| compound | symmetry | case | method | remark | result | measured |
|---|---|---|---|---|---|---|
| ordered Si0.5Ge0.25Sn0.25 | P3m1, #156 | - | HSEsol | - | computed direct band gap 0.206 eV | - |
| ordered Sn0.5Ge0.5Se | Pmc2_1, #26 | - | PBE0@PBE | - | computed direct band gap 1.740 eV | - |
| alpha-cristobalite GeO2(001) slab | - | t_film = 5.4 Å | PBE+D3(BJ) | - | IP 7.88 eV | - |
| K2TaNbO6 | P4/mmm | - | PBEsol | - | lattice parameter a 3.986 Å; c 7.972 Å | - |
| CsI | Fm-3m | (110) surface, 8.1 Å film | SCAN | doubtful: it includes the strain energy of another functional's geometry | surface energy 0.17 J/m² | - |
| LaYO3 | P-3m1 | N substituting for O (next to 4 Y), 16.7% N | r2SCAN | - | computed largest spacing between adjacent energy levels near the Fermi level 3.174 eV; computed energy gap between occupied and unoccupied states 0.440 eV | - |
| Mg3SSeTe(100) slab | Imm2, #44 | t_film = 4.3 Å | r2SCAN | doubtful: it includes the strain energy of another functional's geometry | surface energy 0.42 J/m² | - |
| HfNb2S8Sn | P3m1, #156 | neutral sulfur vacancy (VS) (site 2 of 8), 48-site supercell, all Δμ = 0 relative to the elemental phases | r2SCAN+D3(BJ) | - | E_form 4.37 eV | - |
| GeS2Se4Sn3Te2 | - | nanosheet | PBE | doubtful: it includes the strain energy of another functional's geometry | formation enthalpy -0.18 eV atom⁻¹ | - |
| Sr2PbO4-type Cd2O4Sn(010) slab | - | t_film = 10.0 Å | LDA | - | electron affinity 5.61 eV | - |
| InGa2As3 | P3m1 | neutral As-on-Ga antisite (site 2 of 2), 24-atom cell, from the pure elements | PBE+D3 | doubtful: it includes the strain energy of another functional's geometry | E_form 1.68 eV | - |
| ordered Li9Si1.5Ge2.5 | P3m1, #156 | - | PET-OMat-S (machine-learned potential) | - | average volume per atom 15.3 Å³/atom | - |
| Sb4Ga2Se6Te3 | Cm | - | MACE-MPA-0 (machine-learned potential) | doubtful: it includes the strain energy of another functional's geometry | formation enthalpy -0.26 eV atom⁻¹ | - |
| BiSbSeTe2 | - | nanosheet | HSE06@PBE | - | computed largest spacing between adjacent energy levels near the Fermi level 0.944 eV; computed energy gap between occupied and unoccupied states 0.944 eV | - |
| AsSbSTe2 | R3m | sheet, 2 layers | LDA | doubtful | IP 5.02 eV | - |
| CdCl2 | P-4m2, #115 | nanosheet, 3L | LDA | - | computed direct band gap 3.006 eV | bulk CdCl2 (R-3m): band gap = 6.4 eV (single crystal, near-normal-incidence reflectance) |
| HfNTi(100) slab | Pmn2_1, #31 | t_film = 6.2 Å | PBEsol | - | surface energy 2.69 J/m² | - |
| 3R-MoSe2 | R3m, #160 | nanosheet, 3L | r2SCAN+rVV10 | doubtful | IP 5.06 eV | - |
| Ge3Si5 | Amm2 | under +1% of biaxial strain in the (100) plane ({110} on the underlying cubic axes) | PBEsol | - | computed largest spacing between adjacent energy levels near the Fermi level 0.209 eV; computed energy gap between occupied and unoccupied states 0.209 eV | - |
| AgNi2Sn | Fm-3m, #225 | copper-on-nickel substitution (CuNi), 1 out of 16 | MACE-MPA-0 (machine-learned potential) | - | substitution energy E_sub 0.17 eV | - |
| BiNaS2 | Fdd2, #43 | - | MACE-MPA-0 (machine-learned potential) | - | formation enthalpy -0.74 eV atom⁻¹ | - |
| CrSiTe3 | R-3 | Ga substituting for Si, 1 in 6 | PBE+D3(BJ) | doubtful: the moment doesn't fit the electron count, so bands are partly filled on this k-mesh | M_tot per cell 18.12 Bohr magnetons; largest atomic spin magnetic moment 2.835 Bohr magnetons | - |
| rock-salt CaTe | Fm-3m, #225 | - | LAK | - | Hill shear modulus 36.74 GPa; polycrystalline Young's modulus (Hill) 86.66 GPa; elastic stiffness constant C11 95.24 GPa; elastic stiffness constant C12 19.97 GPa; elastic stiffness constant C44 36.15 GPa; ν_VRH 0.179 | - |
| ordered Ga0.5Al0.5Sb(010) slab | Cm, #8 | t_film = 4.4 Å | PBE | - | IP 4.98 eV | - |